According to DFT-r2SCAN, tetragonal Cs2RbCa2F7 in I4/mmm has a mean Bader basin volume (Cs) of 35.2 Å³, a mean Bader basin volume (Rb) of 26.0 Å³, a mean Bader basin volume (Ca) of 11.3 Å³ and a mean Bader basin volume (F) of 16.8 Å³.
At the r2SCAN+U level, monoclinic CuZnGe2O6 in C2/c shows a nearest neighbours (Ge–O) of 1.72 Å, a nearest neighbours (Zn–O) of 1.93 Å and a nearest neighbours (Cu–O) of 1.94 Å.
According to DFT-r2SCAN, rhombohedral trichromium dicarbide (Cr3C2) in R-3c has a log moment slope with log volume of 2.72 and a hydrostatic bulk modulus of 193 GPa. In experiments on Cr3C2 (Pnma), the bulk modulus is 319 GPa (polycrystal, ultrasonic interferometry).
At the DFT-r2SCAN level, VMo4Rh5 in Pmmm shows a plasma frequency of 6.55 eV, a rms Fermi velocity of 6.13 ×10⁵ m/s, a resistivity times mean free path of 7.48 ×10⁻¹⁶ Ω m², a lowest plasma frequency of 5.89 eV, a highest plasma frequency of 6.89 eV and a resistivity times mean free path along best axis of 6.62 ×10⁻¹⁶ Ω m².
According to r2SCAN+rVV10, rhombohedral RbBiS2 in R-3m has a quadrupole coupling size (Bi) of 28.9 MHz, a highest NQR line (Bi) of 4.81 MHz, a field gradient Vzz (S) of -1.28 ×10²¹ V/m², a field gradient's asymmetry (S) of 0.00, a quadrupole coupling size (S) of 2.15 MHz and a highest NQR line (S) of 1.07 MHz.
At the r2SCAN+rVV10 level, monoclinic C12H10Cu2N4O8 in P21/c shows a bulk modulus of 18 GPa.
According to DFT-r2SCAN, tetragonal MgZn3Al12 in P4/mmm has a unscreened plasma energy of free electrons of 10.33 eV, a least unscreened plasma energy over polarisations of 9.97 eV, a lowest plasmon of 15.45 eV, a plasmonic quality −ε1/ε2 at 633 nm of 1.1, a sunlight absorbed by an opaque piece of 11 % and a daylight through a 10 nm film of 8 %.
At the r2SCAN+rVV10 level, InTaSe4 in C2/m shows a states at the Fermi level of 0.034 per eV per atom.
According to r2SCAN+U, triclinic Cu2Fe3Nb(PO4)6 in P1 has an elastic constant (C11) of 167 GPa, an elastic constant (C12) of 114 GPa, an elastic constant (C13) of 81.0 GPa, an elastic constant (C22) of 202 GPa, an elastic constant (C23) of 92.1 GPa and an elastic constant (C33) of 182 GPa.
According to r2SCAN shifted to the HSE06 gap+SOC, monoclinic CaAgBiS3 in P21/m has a calculated onset above band gap of 0.49 eV, an onset of direct absorption at 10 per μm of 2.27 eV, a direct absorption at 589 nm of 4.1 per μm and an efficiency of an ideal solar cell 0.5 μm thick by direct absorption of 20.6 %.
According to DFT-r2SCAN, tetragonal HfTi2Ir3 in P4/mmm has a states at the Fermi level of 0.67 per eV per atom.
According to r2SCAN+rVV10, Rb2NiP2 in Cmcm has an energy above hull of 0.0 meV/atom, a cohesive energy of 3.30 eV/atom and a density of 3.70 g/cm³.
According to DFT-r2SCAN, rhombohedral Ba6Pd2PtAu in R3 (remark: metallic, and in good metals electrons carry most of the heat) has a bulk over shear modulus of 2.35, a longitudinal sound speed of 2.49 km/s, a transverse sound speed of 1.30 km/s, a mean sound speed of 1.45 km/s, a Debye temperature of 126 K and a minimum lattice thermal conductivity of 0.24 W/(m K).
According to r2SCAN shifted to the HSE06 gap, trigonal potassium dithionate (K2S2O6) in P321 has a refractive index at long wavelengths of 1.55, an electronic permittivity of 2.40, a refractive index at 589 nm of 1.56, a birefringence at long wavelengths of 0.011, a birefringence at 589 nm of 0.017 and a Abbe number of 57. In the lab, it shows a refractive index of 1.455 (trigonal).
At the DFT-r2SCAN level, orthorhombic ScMg2In4 in Cmmm shows an absorption of a small sphere in water (400 to 700 nm) of 15 μm²/μm³ and an absorption of a small sphere in water (700 to 1350 nm) of 3.7 μm²/μm³.
At the DFT-r2SCAN level, triclinic ScTi3S6 in P-1 shows an elastic constant (C45) of 0.4 GPa, an elastic constant (C46) of -1.5 GPa and an elastic constant (C56) of -0.8 GPa.